Crystal	Symmetry	System	Functional	Remark	Result	experiment
ordered Ge₀.₅Si₀.₅C	No. 160	on the lattice of TiSiC2	r2SCAN meta-GGA	-	calculated electronic band gap 1.66 eV	-
ScZr₂N₃	No. 12	-	GAM	-	density of states within about 0.4 eV of the Fermi energy 0.286 states/eV per atom	-
Ga5Al2P3Sb4	R3m	-1.5% biaxial strain in the (0001) plane	r2SCAN meta-GGA	-	wavenumber of the lowest-lying optical phonon at the Brillouin zone centre (negative if imaginary) 30.98 cm^-1	-
CaCuRuGe₂	No. 119	-	HSE06 hybrid DFT	without LO-TO splitting	highest optical phonon frequency at Γ 251 cm^-1	-
ZnAs₂	No. 164	-	DFT-LDA	-	cell volume per atom 18.0 Å³/atom	ZnAs2 (P21/c): volume = 23.29 Å³/atom (diffraction)
TaAsO5	P4/n	-	r2SCAN meta-GGA	-	cell volume per atom 12.4 Å³/atom	-
NaO2Cl	C2/c	-	PBEsol+D3(BJ)	-	cell volume per atom 14.2 Å³/atom	-
Li₂RbPSe₃S	No. 8	-	TASK	-	electron effective mass 0.71 m_0	-
Ni₂CuIn₄	No. 139	-	HSE06 hybrid DFT	-	incompressibility 100 GPa	-
CsRb₅Cl₂Br₄	No. 12	-	HSE06 hybrid DFT	-	average distance from Cs to its 6 nearest neighbors 3.559 Å; average distance from Rb to its 6 nearest neighbors 3.451 Å	-
CdSn₂As₂	No. 166	-	HSE06 hybrid DFT	-	density of states within about 0.2 eV of the Fermi energy 0.261 states/eV per atom; G_H 20.97 GPa; Young's modulus (Voigt–Reuss–Hill average) 55.68 GPa; elastic constant C11 101.6 GPa; elastic constant C12 39.21 GPa; elastic constant C13 34.14 GPa	-
ordered YOI₀.₅Br₀.₅	No. 12	-	r2SCAN+D3(BJ)	-	cell volume per atom 22.3 Å³/atom	-
Cs₂CoS₂F	No. 164	+2.25% uniaxial strain along [0001], other dimensions held	SOGGA11	-	calculated lowest direct band-gap energy E_dir 0.706 eV	-
Pd₃Hg	No. 139	on the lattice of Pd3In	GGA-PBEsol	-	density of states within about 0.2 eV of the Fermi energy 1.034 states/eV per atom; average band velocity magnitude at E_F 2.328 10⁵ m/s	-
SrAu2CuGe	Imm2	on the lattice of SrAu2AgGe	rVV10	-	density of states within about 0.2 eV of the Fermi energy 0.451 states/eV per atom	-
NiAu3	I4/mmm	-	GGA-PBEsol	-	heat of formation 0.07 eV per atom	-
scheelite-type ScVO4	I41/a	+2% biaxial strain in the (110) plane	DD-RSH-CAM	-	calculated electronic band gap 4.89 eV	unstrained ScVO4 (I41/amd): optical gap = 3.49 eV (77 K, lowest band of the luminescence excitation spectrum)
MoB	I41/amd	-	GGA-PBEsol	-	heat of formation -0.57 eV per atom	formation enthalpy = -103.9 kJ/mol (powder, 298 K)
ordered Rb₀.₅Cs₀.₅ZnP	No. 164	-	GGA-PBEsol	-	calculated electronic band gap 0.51 eV	-
GaAl3Sb3As	Pmm2	+0.75% biaxial strain in the (100) plane	PBE0-1/3	without LO-TO splitting	highest optical phonon frequency at Γ 354 cm^-1	-
InAlO₃	No. 161	-	TASK	-	electron effective mass 0.35 m_0	-
Co₂HfSi₂	No. 139	+1% biaxial strain in the (110) plane	r2SCAN meta-GGA	-	ε_⊥ (normal to the (110) plane) -0.537 %	-
cubic GeS	No. 225	-	DFT-LDA	-	heat of formation -0.35 eV per atom	GeS (Pnma): formation enthalpy = -69 kJ/mol (298 K)
Ti₂ZnN MAX phase	-	+2.4% uniaxial strain along [1-100]	DFT-LDA	-	density of states within about 0.2 eV of the Fermi energy 0.536 states/eV per atom	-
AgGaSe₂	No. 115	-	r2SCAN meta-GGA	-	wavenumber of the lowest-lying optical phonon at the Brillouin zone centre (negative if imaginary) 36.61 cm^-1	-
ScAuZnAl	No. 216	-	RPA@r2SCAN	-	heat of formation -0.52 eV per atom	-
Ba₂CuAgO₃	No. 8	-	GGA-PBEsol	-	G_H 17.25 GPa; Young's modulus (Voigt–Reuss–Hill average) 46.28 GPa; frequency of the highest optical mode at Γ in the computed cell 691.1 cm^-1; enthalpy of mixing ΔH_mix from the C2/m end members Ba₂Cu₂O₃ and Ba₂Ag₂O₃ 5.991 meV atom⁻¹; ν_VRH 0.341; v_L (polycrystal) 3.603 km s⁻¹	-
Ti₃GeN₄O₂	No. 1	-	GGA-PBEsol	-	transverse elastic wave velocity in the polycrystal 3.098 km s⁻¹; θ_D^el 413.0 K	-
ZrAgGa₂	No. 123	-	PET-OMAD-S (machine-learned potential)	-	G_H 47.77 GPa; Young's modulus (Voigt–Reuss–Hill average) 124.6 GPa; elastic constant C11 144.6 GPa; elastic constant C12 91.24 GPa; elastic constant C13 82.40 GPa; elastic constant C33 151.3 GPa	-
As₂Se₃	No. 12	-	DFT-LDA	-	cell volume per atom 22.3 Å³/atom	volume = 23.13 Å³/atom (diffraction)
K₃TaS₂Se₂	No. 42	-	HSE06 hybrid DFT	-	calculated lowest direct band-gap energy E_dir 3.174 eV	-
YAuOS	R-3m	-	HSE06 hybrid DFT	-	heat of formation -1.92 eV per atom	-